Crystal, Symmetry, Case, Functional, Result, lab value
CdNbAu2, P4/mmm, -, PBEsol, elastic stiffness coefficient c13 130.9 GPa; elastic stiffness coefficient c33 186.4 GPa; elastic stiffness coefficient c44 60.60 GPa; VRH Poisson's ratio 0.365; longitudinal sound velocity vl (polycrystalline) 3.816 km s⁻¹; polycrystalline transverse sound velocity 1.757 km s⁻¹, -
rhombohedral barium digermanide, R-3m, on the lattice of SrGe2, PBEsol, DOS within ~0.2 eV of EF 0.253 states/eV per atom; ⟨vF⟩ 3.935 10⁵ m/s; Drude plasma energy ħω_p along the c axis 2.186 eV; ρλ product along [001] 50.53 10⁻¹⁶ Ω m², -
L12 Fe3Ga, -, "+2% biaxial strain in the (001) plane, other dimensions held", HSE03, DOS within ~0.2 eV of EF 0.484 states/eV per atom; spin polarization near EF -45.67 %; maximum local spin moment 3.125 μB; strain energy Es -2.966 meV/atom; mean in-plane stress (negative in compression) 0.931 GPa, unstrained Fe3Ga (Fm-3m): ordered moment 2.5 μB (for Fe)
trigonal ZrTiVN3, P312, -, PET-OMat-S (machine-learned potential), bulk modulus B 244 GPa, -